orthorhombic Ag2BaTe2(011) surface in No. 62 by r2SCAN+rVV10 -> γ_surf 0.6 J/m²
orthorhombic Ga3PtY in No. 62 by DFT (r2SCAN) -> theoretical density 8.77 g/cm³, E_hull (compound itself excluded from the hull) 41 meV per atom, cohesive energy per atom 4.46 eV/atom, DOS at the Fermi level 0.35 per eV per atom
orthorhombic FeTiB3(010) surface in No. 63 by DFT (r2SCAN) (remark: on (010), O next to Fe, H to B and Fe) -> ΔE‡_diss(H2O*, r²SCAN) 0.84 eV, r2SCAN H2O(g) dissociative chemisorption barrier 0.19 eV, E_ads(dissociated H2O, adjacent fragments, r2SCAN) -0.44 eV, r2SCAN TS energy for H2O dissociation relative to the gas-phase molecule and clean surface 0.192 eV
cubic Ga24In7BN32 in No. 215 by r2SCANh -> enthalpy of formation -0.5 eV/atom
monoclinic VFeO4 in No. 9 by DFT (r2SCAN) -> mean atomic volume 10 Å³/atom [experiment: VFeO4 (Cmcm): volume = 11.86 Å³/atom (diffraction)]
AgCuZnGeTe4 in I-4 by r2SCAN+rVV10 -> theoretical density 5.99 g/cm³, E_hull (compound itself excluded from the hull) 24 meV per atom, cohesive energy per atom 3.04 eV/atom
tetragonal TiYP in No. 129 by r2SCAN+rVV10 -> mean atomic volume 19 Å³/atom
tetragonal Nb3B2 in No. 127, H at an interstitial site (H_i) by DFT (r2SCAN) -> E_bind (single H interstitial) 0.00 eV, excess volume of the cell with one added H atom over the pristine cell 2.5 Å3, change in total cell magnetisation on addition of one hydrogen atom 0.00 Bohr magnetons
orthorhombic GaAg5Pd6(001) surface in No. 71 by DFT (r2SCAN) -> work function 4.7 eV
rhombohedral InLa2Te in No. 166 by r2SCAN+rVV10 -> theoretical density 6.26 g/cm³, E_hull (compound itself excluded from the hull) 103 meV per atom, cohesive energy per atom 4.56 eV/atom, DOS at the Fermi level 0.52 per eV per atom
monoclinic Ti7BiLa24O48 in No. 8 by hybrid DFT (HSE06) -> mean atomic volume 16 Å³/atom
orthorhombic Sc2Ba2O5 in No. 55 by hybrid DFT (HSE06) -> calculated Eg (direct) 4.32 eV, calculated E_gap with SO coupling 4.17 eV